DFT results

At the DFT (PBE) level, TlNdTe2 [R-3m] shows a volume of 37.1 Å³ per atom.
According to HSEsol, BiSbBr2 [C2/m] has a volume of 33.9 Å³ per atom.
According to DFT (PBE), BaZn(SeO3)2 [P-1, #2] has a volume of 22.5 Å³ per atom.
According to DFT (PBE), Be2SiC2 [P6_3mc, #186] has a volume of 8.5 Å³ per atom.
At the r2SCAN meta-GGA level, BaSrFe4O8 [P-31m, #162] shows a volume of 14.7 Å³ per atom. Measurements on it find a volume of 14.83 Å³/atom (diffraction).
According to r2SCAN meta-GGA, CsIO4 [I4_1/a, #88] has a volume of 21.7 Å³ per atom. Measurements on CsIO4 (Pnma) find a volume of 21.20 Å³/atom (diffraction).
According to r2SCAN meta-GGA, LiAlO2 [I-42d, #122] has a volume of 10.1 Å³ per atom. Experimentally, LiAlO2 (P41212) has a volume of 10.52 Å³/atom (diffraction).
According to r2SCAN meta-GGA, CuNiF4 [P21/c] has a volume of 10.2 Å³ per atom.
At the r2SCAN meta-GGA level, SrCaCu [P-62m, #189] shows a volume of 31.5 Å³ per atom.
At the r2SCAN meta-GGA level, La2YGe6 [Cmmm] shows a volume of 23.2 Å³ per atom.
According to r2SCAN meta-GGA, K3PrS3 [R-3c, #167] has a volume of 28.4 Å³ per atom.
At the r2SCAN meta-GGA level, Na3AlF6 [Fm-3m, #225] shows a volume of 12.2 Å³ per atom. Measurements on Na3AlF6 (P21/c) find a volume of 11.79 Å³/atom (295 K, diffraction).
At the r2SCAN meta-GGA level, ScPt2Si2 [Pbcm, #57] shows a volume of 15.5 Å³ per atom.
According to r2SCAN+rVV10, FrAlHBr3 [Pnma] has a volume of 34.2 Å³ per atom.
At the DFT (PBE) level, Na4SiS4 [P-42_1c, #114] shows a volume of 23.0 Å³ per atom.
At the r2SCAN+rVV10 level, SbBO3 [R3m, #160] shows a volume of 12.6 Å³ per atom.